First-principles data

compound, space group, case, experiment, method, remark, result
AgZn, P4/mmm, started as Cmmm, -, WC, doubtful, mean magnitude of the group velocity on the Fermi surface 14.09 10⁵ m/s
trigonal Zr5TaC4, P3m1, 4.5 GPa, -, PBE, -, volume per atom 15.0 A^3/atom
hexagonal aluminum nitride (AlN), P63/mmc, -, "AlN (F-43m): smallest direct gap = 5.93 eV (film, spectroscopic ellipsometry)", LDA, -, calculated min. direct gap 2.632 eV
rhombohedral TlVC2, R3m, -, -, PBE, -, volume per atom 14.8 A^3/atom